compound  space group  functional  lattice parameter a [Å]  length of lattice vector b [Å]  lattice parameter c [Å]  measured
LaB2O4Cl  P-1  PBEsol  4.230  6.588  8.095  a = 4.235, b = 6.622, c = 8.193 Å (diffraction, on the paper's own axes)